Simulation summary

r²SCAN+D4 run on S4I in No. 4 finished: calculated density = 2.69 g/cc, signed distance to the hull of all other phases (positive above) = 23 meV atom⁻¹
DFT (PBE) run on K2SeO3 in P-3m1 finished: formation enthalpy = -1.47 eV atom⁻¹ [experimental value: K2SeO3 (phase not stated): formation enthalpy = -979.5 kJ/mol, or -1.692 eV/atom (298 K)]
HSE06+D3 run on ordered InSb0.5As0.5 in No. 122 finished: atomic volume = 30.2 Å³ per atom
r²SCAN+rVV10 run on Ca(OH)2·H2O in No. 26 finished: calculated density = 2.35 g/cc, signed distance to the hull of all other phases (positive above) = 6 meV atom⁻¹, cohesive energy of the solid = 4.19 eV atom⁻¹
r²SCAN+D4 run on orpiment (As2S3) finished: calculated density = 3.41 g/cc, signed distance to the hull of all other phases (positive above) = -26 meV atom⁻¹ [experimental value: density = 3.49 g/cm³ (orpiment, from X-ray cell)]
r²SCAN+rVV10 run on NaTh3PSe5 in No. 31 (remark: the crystal is unstable) finished: reaction energy for release of solid selenium = 0.73 eV per Se atom
DFT (PBE) run on NiAs-type ZrTe finished: magnetization M = 0.00 μ_B/atom
HSEsol run on NaLi2GaP2 in No. 122 finished: formation enthalpy = -0.59 eV atom⁻¹
r2SCAN meta-GGA run on Li2SiTeO6 in No. 146 finished: formation enthalpy = -1.97 eV atom⁻¹
r²SCAN+U run on CrSbO4 in P21/c finished: calculated density = 6.06 g/cc, signed distance to the hull of all other phases (positive above) = -115 meV atom⁻¹
DFT (PBE) run on NbO in No. 187 finished: atomic volume = 11.3 Å³ per atom [experimental value: NbO (Pm-3m): volume = 12.44 Å³/atom (diffraction)]
DFT (PBE) run on NaMn4As3 in No. 123 finished: magnetization M = 0.00 μ_B/atom
r2SCAN meta-GGA run on Os2B3 in P63/mmc finished: calculated density = 14.35 g/cc, cohesive energy of the solid = 7.24 eV atom⁻¹, DOS at EF = 0.16 per eV per atom [experimental value: density = 14.48 g/cm³ (hexagonal, theoretical density from lattice)]
r2SCAN meta-GGA run on EuPt2 in No. 194 finished: bulk elastic modulus = 143 GPa
DFT (PBE) run on Cs3MgCl5 in No. 140 finished: calculated density = 2.96 g/cc, signed distance to the hull of all other phases (positive above) = -2 meV atom⁻¹, cohesive energy of the solid = 3.21 eV atom⁻¹
DFT (PBE) run on UPt2Si2 in P4/nmm finished: formation enthalpy = -0.78 eV atom⁻¹
DFT (PBE) run on Na3H(OH)2 in No. 40 finished: atomic volume = 13.4 Å³ per atom
DFT (PBEsol) run on Na6AgO2Cl in No. 123 finished: formation enthalpy = -1.04 eV atom⁻¹
HSE06 hybrid DFT run on GeIrS in No. 14 finished: theoretical band-gap energy = 0.73 eV
HSE06 hybrid DFT run on Zn2Mn3O8 in No. 166 finished: theoretical band-gap energy = 2.74 eV
DFT (PBEsol) run on TiV4C4 in I4/m finished: calculated density = 5.59 g/cc, DOS at EF = 0.58 per eV per atom
r2SCAN meta-GGA run on AuRu(CN)3 in No. 12 finished: formation enthalpy = 0.47 eV atom⁻¹
HSE06 hybrid DFT run on TlOF in No. 31 finished: theoretical Eg^dir = 0.96 eV, calculated density = 8.69 g/cc, signed distance to the hull of all other phases (positive above) = 55 meV atom⁻¹ [experimental value: TlOF (cubic, I213): density = 9.9 g/cm³]
HSE06 hybrid DFT run on Hg3AsS4Cl in No. 160 finished: theoretical band-gap energy = 2.53 eV [experimental value: Hg3AsS4Cl (P63mc): band gap = 2.41 eV (optical absorption)]